According to PBEsol, Sn$_{3}$SeTe$_{2}$(10$\bar{1}$0) (P$\bar{3}$m1, no. 164) (film 7.6 angstroms in thickness) has an electron affinity of 4.5 eV.
At the HSE06@PBE level, a two-dimensional (2D) nanosheet of Bi2SSeTe (#160) (3 layers thick) (remark: doubtful) shows an electron affinity of 5.4 eV.
At the PBE+D3(BJ) level, a sheet of InAl2GaSe6 (Cm) (2 layers) (remark: doubtful) shows an electron affinity of 5.3 eV.
According to PBE, ordered Al$_{0.4}$In$_{0.2}$Ga$_{0.4}$P$_{0.6}$As$_{0.4}$(0 1 0) (Cm, no. 8) (film 8.0 angstroms in thickness) has an electron affinity of 4.0 eV.
According to PBEsol, Ga$_{5}$InN$_{6}$(10$\bar{1}$0) (P31m, no. 157) (film 9.7 angstroms in thickness) has an electron affinity of 4.5 eV.
According to PBE, InZnScO$_{4}$(11$\bar{2}$0) (R3m, no. 160) (film 3.4 angstroms in thickness) has an electron affinity of 3.7 eV.
At the PBE level, ordered Hf$_{0.5}$Zr$_{0.5}$O$_{2}$(1 1 0) (I4$_{1}$/a, no. 88) (film 5.4 angstroms in thickness) shows an electron affinity of 2.4 eV.
According to PBE, the (100) surface of SnGe3 (Pmn21) (6.3 Å film, hydrogen-capped) has an electron affinity of 3.3 eV.
According to vdW-DF-C09, the (11$\bar{2}$0) facet of magnesium germanium nitride (MgGeN$_{2}$) (P3m1, no. 156) (film 6.4 angstroms in thickness) has an electron affinity of 3.8 eV.
At the PBE+D3(BJ) level, a 2D slab of Sb$_{2}$Se$_{2}$Te (R3m, no. 160) (3 ML) (remark: doubtful) shows an electron affinity of 5.3 eV.
According to LDA, a 2D slab of GeTiO$_{3}$ (R$\bar{3}$, no. 148) (1L) has an electron affinity of 4.1 eV.
At the LDA level, alpha-cristobalite germania(0 0 1) (P4$_{1}$2$_{1}$2, no. 92) (film 9.1 angstroms in thickness) shows an electron affinity of 5.7 eV.
At the PBEsol level, the (001) surface of rock-salt CaSe (Fm-3m) (11.8 Å film) shows an electron affinity of 2.7 eV. Measurements on CaSe (Fm-3m) find an electron affinity of 2.32 eV (temperature dependence of conductivity and thermionic emission).
According to PW91, a thin (11$\bar{2}$0)-oriented layer of ordered Ga$_{0.6}$Al$_{0.4}$Sb (film thickness ~9 Å, {110}-oriented with respect to the parent cubic axes, As in place of the outermost Sb) has an electron affinity of 4.0 eV.
At the PBEsol level, the (10-10) surface of wurtzite InP (P63mc) (3.6 Å film) shows an electron affinity of 3.6 eV. Experiment gives InP (F-43m) an electron affinity of 4.4 eV (300 K).
At the PBEsol+D3(BJ) level, a 2D slab of copper indium telluride (CuInTe$_{2}$) (P$\bar{4}$m2, no. 115) (1L) shows an electron affinity of 3.6 eV.
According to HSE06@PBE, Zn$_{2}$CdS$_{2}$Se(1 0 0) (Imm2, no. 44) (film 6.0 angstroms in thickness) has an electron affinity of 3.7 eV.
At the PW91 level, the (1 1 0) facet of zinc telluride (ZnTe) (F$\bar{4}$3m, no. 216) (film 19.3 angstroms in thickness) shows an electron affinity of 3.6 eV. In the lab, ZnTe (F-43m) shows an electron affinity of 3.53 eV.
At the PBEsol+D3 level, ordered In$_{0.5}$Ga$_{0.5}$P(11$\bar{2}$0) (P3m1, no. 156) (film 4.0 angstroms in thickness) shows an electron affinity of 3.8 eV.
According to PBEsol, the (100) surface of GeSiO4 (P-421m) (4.3 Å film) has an electron affinity of 5.5 eV.
At the PBEsol level, a 2D slab of ScSbSe$_{2}$S (remark: doubtful) shows an electron affinity of 3.8 eV.
At the PBEsol level, substitutional As (As$_{C}$) in a sheet of carbon (C) (substitution level 1/32) (remark: doubtful) shows an electron affinity of 4.3 eV.
According to PBEsol, CuPt-ordered GaAs$_{0.5}$Sb$_{0.5}$(11$\bar{2}$0) (R3m, no. 160) (film 8.3 angstroms in thickness) has an electron affinity of 4.0 eV.
At the optB86b-vdW level, a 2D slab of WSeTe (Imm2, no. 44) (1L) shows an electron affinity of 3.8 eV.